First-principles data

[LAK] ordered Ge₀.₇₅Si₀.₂₅ [P3m1], (11-20)-oriented surface, 11.9 Å film with H-terminated surfaces (remark: doubtful: it includes the strain energy of another functional's geometry): surface formation energy with respect to the bulk and H₂ molecules = 0.201 J/m²
[EAM (force field)] AlCu₂Ti [P4mm], (110)-oriented surface, film 6.2 angstroms in thickness: E_surf = 1.35 J/m²
[PBE] Li [Im-3m], neutral Li vacancy, 54-atom cell: D(E) averaged from about 0.4 eV below to about 0.4 eV above EF = 0.486 states/eV per atom
[LDA] titanium orthosilicate (TiSiO₄) [Cmmm], Ta-on-Ti substitution (Ta_Ti), on 1 of 4 sublattice sites: energy of substitution = 0.60 eV
[PBEsol] MoSi₆W₂ [Fmmm]: D(E) averaged from about 0.2 eV below to about 0.2 eV above EF = 0.080 states/eV per atom
[rVV10] mackinawite (iron(II) sulfide) [P4/nmm], sheet, layer number N = 1: mean nearest-neighbor separation = 2.185 Å, separation of the outermost nuclei along the surface normal = 2.472 Å, a = 3.603 Å
[PBEsol] InGaS3 [C2/m], (001) surface, 21.0 Å film: work function φ = 5.62 eV
[PBE] β-silicon nitride, O-on-N substitution (O_N) (site 1 of 2), on 1 of 16 sublattice sites: energy of substitution = 1.14 eV
[PBE] Ti6CN5 [C2/m], (010) surface, 4.5 Å film: mean nearest-neighbor separation = 2.068 Å, film thickness t from the outermost nuclear positions = 2.961 Å, shortest interatomic distance = 2.019 Å
[optB86b-vdW] B₄CrV [Immm] (remark: doubtful: it includes the strain energy of another functional's geometry): ΔHf = -0.54 eV atom⁻¹
[PBE+D3(BJ)] cadmium silicon arsenide (CdSiAs₂), (11-20) film, thickness t ≈ 8 Å (ordered-cell indices), Sb substitution at the outermost As sites: electron affinity χ = 4.42 eV
[PBE] Ag₂GeLi [Fm-3m]: mean atomic volume = 16.6 Å^3/atom; vs experiment: volume 15.82 Å³/atom (diffraction)
[PBE+D3(BJ)] Ti2Sn3S10 [C2/m], sheet, 2 layers: mean nearest-neighbor separation = 2.470 Å, separation of the outermost nuclei along the surface normal = 8.826 Å, average layer spacing d_avg = 5.756 Å
[PBEsol] Al₄AuCu [I422]: D(E) averaged from about 0.4 eV below to about 0.4 eV above EF = 0.331 states/eV per atom
[PBE] Ba₂H₆LiNa [Fm-3m], Cd-on-Na substitution (Cd_Na), on 1 of 4 sublattice sites (remark: doubtful): net spin magnetization integrated over the cell = 0.333 μB, highest spin magnetic moment among all atomic sites = 0.004 μB
[PBE] C₃Hf₂Zr [P-3m1], (10-10)-oriented surface, film 5.7 angstroms in thickness: D(E) averaged from about 0.2 eV below to about 0.2 eV above EF = 0.692 states/eV per atom
[MACE-MPA-0 (machine-learned potential)] BaPbTi2O6 [I4mm]: mixing enthalpy with respect to P4mm BaTiO₃ and P4mm PbTiO₃ = 1.185 meV atom⁻¹
[SevenNet-0 (machine-learned potential)] LiBaH3 [Pm-3m], neutral Li vacancy, 40-atom cell, from the pure elements: formation energy E_f = 1.70 eV
[PBEsol] HfNa₂O₄Zn [C2/m]: calculated band gap = 2.86 eV
[PBEsol] Cu₂Ge₂La [I4/mmm], (100)-oriented surface, film 6.3 angstroms in thickness: work function φ = 4.00 eV
[PBEsol] AlGaO₃ [R-3], Hg-on-Ga substitution (Hg_Ga), on 1 of 8 sublattice sites: calculated largest gap near EF = 2.851 eV, calculated electronic gap between occupied and empty levels = 0.000 eV; vs experiment: AlGaO3 (alloy, R-3c): band gap 6.45 eV (film, XPS energy-loss onset)
[HSE06] titanium dioxide (TiO₂) [Pnma], (010)-oriented surface, film 7.5 angstroms in thickness: electron affinity χ = 3.96 eV; vs experiment: TiO2 (phase not stated): electron affinity 4.1 eV
[PBE] B2 AuZn [Pm-3m]: D(E) averaged from about 0.4 eV below to about 0.4 eV above EF = 0.238 states/eV per atom
[LDA] NSe₃Tl₃ [R3m]: mean atomic volume = 23.9 Å^3/atom